DFT results

* AlCr2FrO8 [#164]: r2SCAN+U V/N 17.1 Å3/atom
* RbEr2Cu3S5 [Cmcm]: r²SCAN V/N 20.1 Å3/atom; vs experimental value: volume = 20.28 Å³/atom (diffraction)
* CrLa5Pb3 [#189]: r²SCAN V/N 32.5 Å3/atom
* CoCuP2Zr4 [#6]: r²SCAN V/N 16.9 Å3/atom